DFT results

With HSE06 hybrid DFT, we obtain for Ni6V2O9 (R-3) (remark: the magnetic order is undecided) a net magnetic moment of 0.24 μB/atom. Calculations on Cs2AgBiBr6 (Fm-3m) (at: X) with a learned potential, harmonic, on a structure that the potential relaxed and DFT didn't yield a lowest optical phonon at Γ (negative if imaginary) by a learned potential of -19 cm⁻¹, a highest phonon at Γ without the LO shift by a learned potential of 184 cm⁻¹, a lowest phonon among the waves that double the cell (negative if imaginary) by a learned potential of -17 cm⁻¹, a most imaginary phonon (negative, or 0 if there is none) by a learned potential of -19 cm⁻¹, a top of the phonon spectrum by a learned potential of 191 cm⁻¹ and a frequency of the octahedra's tilt (negative if imaginary) by a learned potential of -19 cm⁻¹. Experimentally, Cs2AgBiBr6 (Fm-3m) has a highest zone-centre phonon of 175 cm⁻¹ (single crystal, Raman spectroscopy at 532 nm). Calculations on KIr2ZnGe2 (P4/nmm, no. 129) with a learned potential, on slabs that it relaxed and DFT didn't yield a mean surface energy of the equilibrium shape, from slabs that a learned potential relaxed and DFT didn't of 0.30 J/m², a share of the equilibrium shape on its main form of face, from slabs that a learned potential relaxed and DFT didn't of 82 %, a flatness of the equilibrium shape, from slabs that a learned potential relaxed and DFT didn't of 8.88, an elongation of the equilibrium shape, from slabs that a learned potential relaxed and DFT didn't of 1 and a sphericity of the equilibrium shape, from slabs that a learned potential relaxed and DFT didn't of 0.47. With r2SCAN meta-GGA, we obtain for Ni9Be3Si4 (Pm-3m, no. 221) a bulk modulus of 223 GPa. With r2SCAN meta-GGA, we obtain for the (110) Lu2SnS4 surface (Pnma, no. 62) an adsorption energy of whole H2 in r2SCAN of -0.19 eV. Calculations on Cu4Ge (I4/m, no. 87) with r2SCAN meta-GGA yield a density of 8.92 g/cm³, an energy above competing phases of 20 meV/atom, a cohesive energy of 3.87 eV/atom and a states at Fermi level of 0.25 per eV per atom. Calculations on the (102) V7Mn6Fe2 surface (P2/m, no. 10) with r2SCAN meta-GGA yield a surface energy of 2.34 J/m2. With r2SCAN+rVV10, we obtain for RbNa2Li9Si12O30 (C2/m, no. 12) a formation energy of -2.81 eV/atom. With r2SCAN+rVV10, we obtain for the (10-11) NaGe10MoTe8Se4 surface (P3m1, no. 156) (remark: may be polar) a surface energy of 0.43 J/m2. With r2SCAN meta-GGA, we obtain for RbHf2NbN4 (P63mc, no. 186) a shear modulus of 95 GPa and a Young's modulus of 239 GPa. With r2SCAN meta-GGA, we obtain for Ga2Ge2AsTe (P-3m1, no. 164) a shear modulus of 23 GPa and a Young's modulus of 55 GPa. Calculations on ZrSeS (P-3m1, no. 164) with the study of doping limits (r2SCAN+rVV10, against HSE06's band edges) yield a n-type doping limit below the conduction-band bottom of -0.70 eV. With RPA, on RPBE's structures, we obtain for the (001) Au2InGe3As surface (Pmma, no. 51) (sites: 1) an adsorption energy of OH in the RPA of 0.99 eV. With r2SCAN meta-GGA, we obtain for BiMgZnO2(AsO4) (P21/m, no. 11) a net magnetic moment of 0.00 μB/atom. Calculations on KSc2AsS2 (P63/mmc, no. 194) with r2SCAN+rVV10 yield a computed band gap of 0.50 eV. Calculations on Rb4TiO4 (P-1, no. 2) with r2SCANh yield a computed band gap of 4.20 eV. Calculations on Cs3AsSe3 (P213) with HSE06+D3 yield a computed band gap of 2.94 eV. Calculations on InGa2AlO6 (C2/c, no. 15) with r2SCAN+rVV10, averaged at 300 K yield a mean hole mass of 2.22 mₑ. With r2SCAN+rVV10, we obtain for the (122) Tl3AgI4 surface (Pmmn, no. 59) a surface energy of 0.26 J/m2. With r2SCAN+rVV10, we obtain for LaBiOS2 (R-3m) a net magnetic moment of 0.00 μB/atom. Calculations on Y3Ni2RhSb3 (P3m1, no. 156) with r2SCAN meta-GGA yield a net magnetic moment of 0.00 μB/atom. With r2SCAN meta-GGA, we obtain for Zr3Fe5Co3Al (R3m, no. 160) a net magnetic moment of 1.09 μB/atom. Calculations on the (0001) CsNi3FeO8 surface (R-3m, no. 166) with r2SCAN+U yield an ionization energy of 3.41 eV. Calculations on Tl3ScIn2Se6 (C2/m, no. 12) with r2SCAN+rVV10 yield a bulk modulus of 50 GPa. With r2SCAN meta-GGA, we obtain for arsenic pentoxide (Pnma, no. 62) a formation energy of -1.15 eV/atom. As measured, As2O5 (P212121) has a formation enthalpy of -221.1 kcal/mol (298 K). With r2SCAN+rVV10, we obtain for AgSn4Se5 (I4/m, no. 87) a bulk modulus of 60 GPa. Calculations on perovskite potassium tantalate with r2SCAN meta-GGA (remark: with most of the surface rearranged) yield a mean surface energy of the equilibrium shape of 1.06 J/m², a share of the equilibrium shape on its main form of face of 71 %, a flatness of the equilibrium shape of 1, an elongation of the equilibrium shape of 1, a sphericity of the equilibrium shape of 0.96 and a formation energy of a 5 nm particle of -2.823 eV per atom. Calculations on NiZnAl2 (Fm-3m) with r2SCAN meta-GGA yield a formation energy of -0.20 eV/atom. With r2SCAN+rVV10, we obtain for NbNi8InGa6 (Pm-3m, no. 221) a volume of 12.6 Å³/atom. Calculations on GdGe16PTe30 (P1, no. 1) with r2SCAN+rVV10 yield a bulk modulus of 19 GPa. Calculations on MgZnGa4Te8 (P-4, no. 81) with r2SCAN meta-GGA yield a bulk modulus of 32 GPa. With r2SCAN meta-GGA, we obtain for Hf2ZrGeO8 (I-42m) a formation energy of -3.29 eV/atom.